{"compound": "indium(III) sulfide", "space_group": "P3m1", "system": "spin-restricted", "method": "r2SCAN+rVV10", "atomic volume [Å3/atom]": 24.3, "experimental value": "In2S3 (R-3c): volume = 21.83 Å³/atom (diffraction)"}
{"compound": "Sb4As2Te3", "space_group": "P-3m1", "method": "r2SCAN+rVV10", "ΔEf [eV atom⁻¹]": -0.06}
{"compound": "molybdenum tetrasulfide", "space_group": "Cmmm", "method": "rev-vdW-DF2", "density [g/cc]": 4.33, "ΔE vs. competing phases [meV atom⁻¹]": 640, "density of states at the Fermi level [per eV per atom]": 0.67}
{"compound": "Be8SiC5", "space_group": "P-4m2", "method": "diffusion Monte Carlo on cohesion (with LDA's fixed nodes)", "E_coh (DMC) [eV atom⁻¹]": 5.23}
{"compound": "Ir2Si3", "space_group": "C2/c", "method": "r²SCAN", "atomic volume [Å3/atom]": 14.6}
{"compound": "YScO2", "space_group": "R-3m", "method": "r²SCAN", "modulus of rigidity [GPa]": 103, "tensile modulus [GPa]": 251}
{"compound": "Cu2Zn2MnSnO6", "space_group": "Pm", "system": "start: HSE06", "method": "spin-polarised G0W0 from HSE06 (with r2SCAN+U's spin-orbit coupling added)", "G0W0(HSE06) quasiparticle gap including SOC [eV]": 2.37, "conduction-band-edge exchange splitting ΔEex (G₀W₀/HSE06 + SOC) [eV]": 0.00, "HSE06+G0W0+SOC energy of the lowest empty d level relative to the conduction band minimum [eV]": 3.85}
{"compound": "beta-boron trioxide", "space_group": "Cmc21", "method": "r2SCAN+rVV10", "density [g/cc]": 3.13, "ΔE vs. competing phases [meV atom⁻¹]": -1301, "cohesive energy per atom [eV atom⁻¹]": 6.81, "experimental value": "density = 3.11 g/cm³ (B2O3-II); B2O3 (phase not stated): cohesive energy = 3145.7 kJ/mol (298 K, standard enthalpy of atomisation)"}
{"compound": "Ba3Mo2As4", "space_group": "P-1", "method": "r²SCAN", "density [g/cc]": 5.63, "ΔE vs. competing phases [meV atom⁻¹]": 133, "cohesive energy per atom [eV atom⁻¹]": 4.05, "density of states at the Fermi level [per eV per atom]": 0.24}
{"compound": "Ta7B2", "space_group": "Pmmm", "method": "r²SCAN", "calculated Eg [eV]": 0.00}
{"compound": "TeO2F2(110) slab", "space_group": "I41md", "method": "r²SCAN", "ionization potential (IP) [eV]": 9.29}
{"compound": "La2MgCo4", "space_group": "Cmmm", "method": "r²SCAN", "remark": "the magnetic order is undecided", "magnetization M [Bohr magnetons per atom]": 0.92}
{"compound": "YCo(103) slab", "space_group": "I41/amd", "method": "r²SCAN", "work function φ [eV]": 3.11}
{"compound": "LiMnAl2(210) slab", "space_group": "Fm-3m", "method": "r²SCAN", "work function φ [eV]": 3.67}
{"compound": "Rh2P", "space_group": "Fm-3m", "method": "GGA-PBEsol", "magnetization M [Bohr magnetons per atom]": 0.00}
{"compound": "vanadium monotelluride", "space_group": "P63/mmc", "method": "r2SCAN+rVV10", "bulk elastic modulus [GPa]": 66}
{"compound": "MgSi2Se5", "space_group": "P21", "method": "r2SCAN+rVV10", "density [g/cc]": 3.93, "ΔE vs. competing phases [meV atom⁻¹]": 37, "cohesive energy per atom [eV atom⁻¹]": 3.84}
{"compound": "Fe3Co2Rh", "space_group": "P-3m1", "method": "r2SCAN+rVV10", "density [g/cc]": 8.92, "ΔE vs. competing phases [meV atom⁻¹]": 26, "cohesive energy per atom [eV atom⁻¹]": 5.29, "density of states at the Fermi level [per eV per atom]": 0.52}
{"compound": "CuIn3Si2", "space_group": "Cmcm", "method": "r²SCAN", "atomic volume [Å3/atom]": 21.7}
{"compound": "InGeSb", "space_group": "Pnma", "method": "r2SCAN+rVV10", "calculated Eg [eV]": 0.00}
{"compound": "Cu2SiS3", "space_group": "Imm2", "method": "HSE", "calculated Eg [eV]": 1.15, "experimental value": "Cu2SiS3 (phase not stated): band gap = 2.56 eV"}
{"compound": "Hg2OS", "space_group": "R3m", "method": "r2SCAN+rVV10", "density [g/cc]": 7.07, "ΔE vs. competing phases [meV atom⁻¹]": 196, "cohesive energy per atom [eV atom⁻¹]": 2.22}
{"compound": "LaNbS4", "space_group": "Fmm2", "method": "r2SCAN+rVV10", "magnetization M [Bohr magnetons per atom]": 0.00}
{"compound": "LaCr2Th2N6", "space_group": "I4/mmm", "system": "double counting: following, bands: pbesol, kelvin: 600", "method": "PBEsol+DMFT at 600 K", "relative DMFT spectral weight of the magnetic ions at the poorer gap edge (taken as 0 for no gap or a gap set by a wide band) [%]": 0.00}
{"compound": "Ag2SeO2", "space_group": "P213", "system": "spin-restricted", "method": "HSE", "ΔEf [eV atom⁻¹]": -0.37}
{"compound": "RbBaNbO4", "space_group": "P4/nmm", "method": "G0W0 with the Bethe-Salpeter equation (from r2SCAN)", "lowest direct exciton energy (G0W0+BSE) [eV]": 3.04, "calculated exciton binding energy Eb accounted for in the optical band gap [eV]": 0.42}
{"compound": "Ta3Fe2Si", "space_group": "Pm", "method": "r²SCAN", "density [g/cc]": 13.02, "ΔE vs. competing phases [meV atom⁻¹]": 46, "cohesive energy per atom [eV atom⁻¹]": 6.63, "density of states at the Fermi level [per eV per atom]": 0.56}
{"compound": "Ni2MoSe5", "space_group": "P2/c", "method": "r2SCAN+rVV10", "magnetization M [Bohr magnetons per atom]": 0.04}
{"compound": "Re3Si", "space_group": "R-3c", "method": "GGA-PBEsol", "ΔEf [eV atom⁻¹]": 0.08, "experimental value": "Re3Si (phase not stated): formation enthalpy = -51.7 kJ/mol (298 K)"}
{"compound": "AlRuO4", "space_group": "P21/c", "method": "r²SCAN", "modulus of rigidity [GPa]": 116, "tensile modulus [GPa]": 300}
{"compound": "Nb10V14GaSn7H2", "space_group": "Pmm2", "method": "r²SCAN", "atomic volume [Å3/atom]": 16.0}
{"compound": "ZnTiSb2O6", "space_group": "R3", "method": "r2SCAN+rVV10", "density [g/cc]": 5.71, "ΔE vs. competing phases [meV atom⁻¹]": 80, "cohesive energy per atom [eV atom⁻¹]": 4.93}